First-principles data

According to HSE06@PBE, B3 aluminium phosphide has a calculated direct band gap of 4.139 eV. In experiments on it, the smallest direct gap is 3.62 eV (experimental value from Madelung's handbook).